First-principles data

- Br1 P1 Si1 (Ima2, No. 46): PBE+D3(BJ) electron effective mass m* 0.50 mₑ
- GeHf2C2Sn (P3m1): LDA density 8.941 g/cc, ⟨dNN⟩ 2.186 Å, a 3.441 Å, cell length c 10.37 Å, Hf-site bond distance averaged over the first neighbor shell 2.108 Å
- Mo3 Ni1 (Pm3̄m, No. 221): EAM (force field) bulk modulus B 106 GPa
- Co1 Pd2 Si6 (I4/mmm, No. 139): PBE elastic stiffness constant C33 169.2 GPa, elastic stiffness constant C44 49.35 GPa
- K1 Li1 O6 Ta2 (R3, No. 146), uniaxially strained by +3% along [0001]: mBJ computed smallest direct gap 4.124 eV
- Cu1 Hf1 Na1 Se3 (Pnma, No. 62), uniaxially strained by +3.6% along [001]: PBEsol a 13.28 Å, lattice parameter b 3.773 Å, cell length c 10.52 Å, density 6.327 g/cc, ⟨dNN⟩ 2.596 Å, shortest center-to-vertex distance in the Se coordination polyhedron 2.428 Å; vs measured: Cu1 Hf1 Na1 Se3 (Pnma): a = 13.46, b = 3.828, c = 10.247 Å (diffraction, on the paper's own axes)
- ordered AlSe₀.₇₅S₀.₂₅ (P3m1, No. 156), -1.5% equibiaxial strain in (0001), other strain components zero: HSE06 computed bandgap 2.0 eV
- ordered Sn₀.₂₅Si₀.₇₅ (Cmcm, No. 63): LDA bulk modulus B 80 GPa
- Cd1 Hg2 Mg1 S1 Te3 (Aem2, No. 39): PBE energy relative to the Pm ordering -0.033 meV/atom
- Pb6 Se1 Te5 (C2/m, No. 12), under biaxial strain of -1.2% in the (100) plane: PBE a 24.11 Å, lattice parameter b 4.537 Å, cell length c 7.874 Å, density 7.988 g/cc, ⟨dNN⟩ 3.204 Å, shortest center-to-vertex distance in the Te coordination polyhedron 3.236 Å
- O6 Sb1 Sc3 (R3, No. 146): PBEsol electron effective mass m* 1.31 mₑ
- ordered Sc₀.₅Al₀.₅N (P3m1, No. 156), uniaxially strained by -3.6% along [112̄0]: PBEsol static dielectric constant 11